With a hybrid's calculation of manganese's light (HSE06 ΔSCF on r2SCAN+U's structure, scaled to measurement), we obtain for Ba3MgTa2O9 (space group P63/mmc) an energy of Mn²⁺'s emission of 1.7 eV.
With DFT-r2SCAN, we obtain for Hf3Zn3C (space group Fd-3m) an energy of formation of -0.54 eV/atom.
Calculations on Ti9O17 (space group P-1) with r2SCAN+U yield an energy of formation of -3.27 eV/atom.
With DFT-r2SCAN, we obtain for quadruple perovskite SrCu3Fe4O12 an elongation of the equilibrium shape of 1, a flatness of the equilibrium shape of 1, a mean surface energy of the equilibrium shape of 0.997 J/m² and a formation energy of a 5 nm particle of -1.365 eV per atom.
With DFT-r2SCAN, we obtain for Pd6Au3Pb (space group P21/m, #11) an energy of formation of -0.16 eV/atom.
Calculations on BiScSe3 (space group P21/m, #11) with DFT-r2SCAN yield a density of 5.40 g/cm³, an energy above competing phases of 36 meV/atom and a cohesive energy of 3.94 eV/atom.
Calculations on the (001) surface of SnO (space group Cmce) with HSE06, as a correction to r2SCAN+rVV10 yield an ionisation energy by HSE06 of 5.24 eV and an electron affinity by HSE06 of 3.37 eV. Measurements on SnO (P4/nmm) find an ionisation energy of 4.65 eV (film, p-type, measured in air, photoelectron spectroscopy in air) and an electron affinity of 3.8 eV (printed film about 4 nm thick, UPS).
With DFT-HSE06, we obtain for NaBiF6 (space group R-3, #148) a computed band gap of 5.31 eV.
With DFT-r2SCAN, we obtain for Hf2AgN (space group Cmcm, #63) a shear modulus of 75 GPa and a Young's modulus of 195 GPa.
Calculations on Mn2Ni (space group Pnma, #62) with r2SCAN+rVV10 yield a net moment of 0.00 μB/atom.
Calculations on a (11-1)-oriented β-Cu2V2O7 surface (space group C2/c, #15) with r2SCAN+U+rVV10 yield a surface energy of 0.73 J/m2.
With an estimate of Ce³⁺'s light (PBEsol ΔSCF and a learned potential's force constants, scaled to measurement), we obtain for La2Si3O9 (space group P63/m, #176) an estimated energy of Ce³⁺'s 5d-4f emission of 2.90 eV.